Computed values

hexagonal Ni<sub>3</sub>Pd [P-6m2]
functional: EAM (force field)
mean atomic volume: 12.1 Å^3/atom

trigonal In<sub>2</sub>GaAl<sub>3</sub>N<sub>6</sub> [P3m1], at 2.5 GPa
functional: DFT (PBE)
mean atomic volume: 12.4 Å^3/atom

tetragonal Ge<sub>3</sub>Si [P-4m2]
functional: DFT (PBEsol)
mean atomic volume: 22.2 Å^3/atom

rhombohedral AgAl [R-3m], +0.8% uniaxial strain along [0001]
functional: DFT (PBE)
mean atomic volume: 17.0 Å^3/atom

WS3 [P4/nmm]
functional: DFT (PBE)
mean atomic volume: 33.0 Å^3/atom

monoclinic TaW<sub>6</sub> [C2/m], -3.6% biaxial strain in the (001) plane
functional: CHGNet 0.3.0 (machine-learned potential)
mean atomic volume: 16.2 Å^3/atom

SrIn2 [P6/mmm]
functional: PET-MAD-S 1.6 (machine-learned potential)
mean atomic volume: 31.6 Å^3/atom

MgCu2-type ZrV<sub>2</sub>
functional: PET-OMat-S (machine-learned potential)
mean atomic volume: 16.5 Å^3/atom
expt.: volume = 17.23 Å³/atom (diffraction)

tetragonal PbZnSSe [P4/mmm]
functional: DFT (PBE)
mean atomic volume: 23.6 Å^3/atom

orthorhombic NaTlZn<sub>2</sub>Br<sub>6</sub> [Pmm2], at 5 GPa
functional: DFT (PBEsol)
mean atomic volume: 24.6 Å^3/atom

tetragonal LaOCl, +1.5% biaxial strain in the (001) plane
functional: CHGNet 0.3.0+D3(BJ) (machine-learned potential)
mean atomic volume: 19.4 Å^3/atom
expt.: unstrained LaOCl (P4/nmm): volume = 19.47 Å³/atom (293 K, diffraction)

orthorhombic WTiSi<sub>4</sub> [Cmme]
functional: r2SCAN meta-GGA
mean atomic volume: 13.7 Å^3/atom